crystal; space group; system; lab value; theory; result
LaSc2In2N5; R3m; -; -; DFT (PBE); formation energy from the elements -0.81 eV atom⁻¹
MgO; Fm-3m; -; band gap 7.8 eV; DFT (LDA); calculated minimum direct energy gap 5.024 eV
Hf5ZrN6; C2/m, no. 12; (001) biaxial strain, ε = -2%; -; PET-OMAD-S (machine-learned potential); "strain energy 12.08 meV atom⁻¹; average in-plane stress (tensile positive) -8.083 GPa"
Ge2PbC3; P3m1, no. 156; -; -; DFT (LDA); average DOS within approximately ±0.2 eV of the Fermi level 0.166 states/eV per atom